[PBEsol] tetragonal B2NP (space group P-4m2, No. 115) (remark: without LO-TO splitting): maximum zone-center phonon frequency (no LO-TO splitting) = 907 cm^-1
[PET-OMAD-S (machine-learned potential)] zircon-type LuPO4 (space group I41/amd) (remark: without LO-TO splitting): maximum zone-center phonon frequency (no LO-TO splitting) = 1014 cm^-1; vs expt.: highest zone-centre phonon = 1067 cm⁻¹ (295 K, micro-Raman)